Simulation summary

At the HSE06@PBE level, Cd5HgS3Se3 (#8) shows a calculated band-gap energy of 1.37 eV.
At the r²SCAN level, TiSiO4 (P2) (-2.4% uniaxial strain along [010]) (remark: doubtful) shows an average electron effective mass of 1.93 m₀.
According to GGA-PBE, Fe2Ni2N (P4/mmm) (+1.2% biaxial strain in the (001) plane) has an a of 3.799 Å, a lattice constant c of 3.770 Å, a calculated density of 7.420 g cm⁻³, a mean nearest-neighbor separation of 2.049 Å, a shortest Fe–neighbor distance in the first coordination shell of 1.885 Å and a distance from Fe to its farthest first-shell neighbor of 2.686 Å.
According to Tersoff (force field), zinc-blende Si0.5Ge0.5 (#216) ((001) biaxial strain, ε = -0.5%) (remark: without LO-TO splitting) has a highest-frequency Γ mode without LO–TO splitting of 451 cm-1. Experiment gives Si0.5Ge0.5 (diamond-type random alloy, Fd-3m) a highest zone-centre phonon of 490 cm⁻¹ (film, 300 K, Raman scattering).